| Formula | Space group | System | Functional | Remark | Result | experiment |
|---|---|---|---|---|---|---|
| Cd1 Cs1 Se3 Y1 | Cmcm, orthorhombic | - | PBE+D3 | - | ΔE_f -1.38 eV atom⁻¹ | - |
| C15 LuFe2 | - | - | AM05 | - | ΔE_f -0.13 eV atom⁻¹ | - |
| rock-salt sodium chloride | Fm-3m, cubic | - | r2SCAN0 | - | lattice parameter a 5.597 angstrom | a = 5.64 Å (298 K) |
| aluminium oxychloride (AlOCl) | Pmmn, orthorhombic | - | MACE-MPA-0 (a learned potential that was trained on PBE), at its own relaxed structure and not DFT's | - | ΔE_f -2.33 eV atom⁻¹ | formation enthalpy = -794.8 kJ/mol, or -2.746 eV/atom (powder, 298 K, solution calorimetry) |
| chalcopyrite cadmium tin arsenide | I-42d, tetragonal | - | HSE06+D3 | - | calculated energy gap 0.42 eV | band gap = 0.26 eV (chalcopyrite, 298 K) |
| ReCl3 | R-3m | - | r2SCAN+D3 | - | average volume per atom 25.7 Å³ per atom | volume = 26.13 Å³/atom (diffraction) |
| orthoferrite SmFeO3 | Pnma | - | PBE0 | 4f moments left out | μ_spin(Fe) 3.98 Bohr magnetons | ordered moment = 3.692 μB (single crystal, for Fe, single-crystal neutron diffraction at 300 K) |
| forsterite (Mg2SiO4) | Pnma | on the r2SCAN structure | QSGW | - | calculated direct band gap 9.97 eV | band gap = 8.7 eV (forsterite, 300 K, normal-incidence specular reflectance) |
| hexagonal Pd2Ge | P-62m, hexagonal | - | rVV10 | - | lattice parameter a 6.827 angstrom; c-axis length 3.536 angstrom | a = 6.712, c = 3.408 Å (Fe2P type) |
| zinc-blende gallium phosphide | - | - | rVV10 | - | lattice parameter a 5.528 angstrom | a = 5.45 Å (zincblende, table headed low temperature) |
| tetragonal BaTiO3 | P4mm | - | HSE06+D3 | - | ΔE_f -3.35 eV atom⁻¹ | formation enthalpy = -1647 kJ/mol (298 K) |
| D024 HfPd3 | P63/mmc | - | BLYP | - | lattice parameter a 5.759 angstrom; c-axis length 9.469 angstrom | a = 5.593, c = 9.193 Å (D0_24) |